DFT results

We ran r²SCAN on ZrB12 [Fm-3m] and found that its atomic volume is 7.8 Å³ per atom. As measured, ZrB12 (Fm-3m) has a volume of 7.81 Å³/atom (140 K, diffraction).
When a free-standing 2D crystal of PtHfSe3Te [C2/m] (2 layers thick) is calculated with LDA, the E_vac − E_F is 4.92 eV.
When InCuS2 [Pna21] is calculated with PBEsol (remark: without LO-TO splitting), the maximum zone-center phonon frequency (no LO-TO splitting) is 327 cm⁻¹. As measured, InCuS2 (I-42d) has a highest zone-centre phonon of 328 cm⁻¹ (infrared spectroscopy).
We ran r²SCAN on OsLaGe3(100) [I4mm] (slab thickness = 8.8 Å) (remark: doubtful) and found that its DOS within ~0.2 eV of E_F is 0.473 states/eV per atom.